half-Heusler ScNiSb (No. 216)
functional: DFT-r2SCAN
theoretical bandgap energy: 0.36 eV
expt.: band gap = 0.38 eV (Arrhenius fit of resistivity)

monoclinic RbTiI3 (No. 12)
functional: DFT-HSE06
theoretical bandgap energy: 2.42 eV

cubic HoPtBi (No. 216)
functional: DFT-HSE06
remark: 4f levels left out
theoretical bandgap energy: 0.00 eV

CsTmO2 (R-3m)
functional: DFT-HSE06
remark: 4f levels left out
theoretical bandgap energy: 3.89 eV

CaSnS2 (Pmn21)
functional: DFT-HSE06
theoretical bandgap energy: 0.97 eV

MnFeCoSi (F-43m)
functional: DFT-HSE06
theoretical bandgap energy: 0.00 eV

hexagonal La3BeSbS7 (No. 173)
functional: DFT-HSE06
theoretical bandgap energy: 2.15 eV

monoclinic CrN2Se2 (No. 12)
functional: r2SCAN+rVV10
theoretical bandgap energy: 0.00 eV